Calculated properties

Task: estimate the r2SCAN+U+rVV10 result for NiMgLa2O6 [R-3, No. 148].
Answer: average volume per atom 11.3 A^3/atom

Q: What does r2SCAN+rVV10 give for Sn16Zn15TcSb16P16 [P1, No. 1]?
A: The average volume per atom is 26.3 A^3/atom.

Q: What does DFT (r2SCAN) give for Al12CoY4 [Im-3m, No. 229] (nonmagnetic calculation)?
A: The average volume per atom is 18.4 A^3/atom.

Q: What does DFT (r2SCAN) give for Au2Sc [I4/mmm, No. 139]?
A: The average volume per atom is 18.3 A^3/atom.

Task: estimate the r2SCAN+rVV10 result for MoCdN2 [P63mc, No. 186].
Answer: average volume per atom 11.8 A^3/atom

Task: estimate the DFT (r2SCAN) result for La2Al3Si [Pmm2].
Answer: average volume per atom 24.4 A^3/atom

Task: estimate the r2SCAN+rVV10 result for Ti5KTe10 [P-1, No. 2].
Answer: average volume per atom 33.7 A^3/atom

Task: estimate the DFT (r2SCAN) result for LuP3O9 [Cc, No. 9].
Answer: average volume per atom 14.3 A^3/atom
As measured, LuP3O9 (R-3) has a volume of 14.67 Å³/atom (100 K, diffraction).

Task: estimate the DFT (r2SCAN) result for SnLi2TeO6 [Pnn2, No. 34].
Answer: average volume per atom 10.9 A^3/atom
When it is measured, the volume is 10.89 Å³/atom (diffraction).

Task: estimate the hybrid DFT (HSE06) result for wurtzite MgSe [P63mc].
Answer: average volume per atom 26.4 A^3/atom

Q: What does DFT-PBEsol give for half-Heusler BiPtLa [F-43m, No. 216]?
A: The average volume per atom is 27.0 A^3/atom.

Q: What does r2SCAN+rVV10 give for CaC4N6 [Pnnm]?
A: The average volume per atom is 17.1 A^3/atom.

Task: estimate the HSE06+D3 result for InMgBr3 [Pnma, No. 62].
Answer: average volume per atom 27.3 A^3/atom
As measured, it has a volume of 28.69 Å³/atom (diffraction).

Q: What does r2SCAN+U+rVV10 give for Cr8ZnMg3F48 [P-1, No. 2]?
A: The average volume per atom is 11.8 A^3/atom.

Q: What does r2SCAN+rVV10 give for TlSm2Te [R-3m, No. 166]?
A: The average volume per atom is 30.7 A^3/atom.

Q: What does r2SCAN+rVV10 give for Hg3Cd8ZrSe12 [P1]?
A: The average volume per atom is 29.0 A^3/atom.

Q: What does HSEsol give for rock salt BaO?
A: The average volume per atom is 20.5 A^3/atom.

Task: estimate the r2SCAN+rVV10 result for Bi2La4O [I4mm, No. 107].
Answer: average volume per atom 29.7 A^3/atom

Task: estimate the DFT-PBEsol result for Y3Ge5 [Fdd2, No. 43].
Answer: average volume per atom 20.8 A^3/atom

Task: estimate the DFT (r2SCAN) result for Au2Ba5O8 [I4/mmm, No. 139] (nonmagnetic calculation).
Answer: average volume per atom 17.6 A^3/atom

Q: What does DFT (r2SCAN) give for Li2Cu4S3 [C2/m]?
A: The average volume per atom is 15.3 A^3/atom.

Task: estimate the DFT (r2SCAN) result for MgGe64 [P-43m, No. 215] (nonmagnetic calculation).
Answer: average volume per atom 22.9 A^3/atom

Task: estimate the DFT (r2SCAN) result for Hf6CN2 [C2/m, No. 12].
Answer: average volume per atom 15.8 A^3/atom

Q: What does r2SCANh give for Pb2ZrTiO6 [I4mm]?
A: The average volume per atom is 13.5 A^3/atom.